Computed values

DFT (PBEsol) run on orthorhombic CaYCo (space group Cmcm, no. 63), spins ferromagnetic finished: atomic volume = 25.8 Å³ per atom
DFT-LDA run on monoclinic C5H3Cl2HgI2N (space group C2/c, no. 15) finished: atomic volume = 17.9 Å³ per atom [experimental value: volume 19.44 Å³/atom (110 K, diffraction)]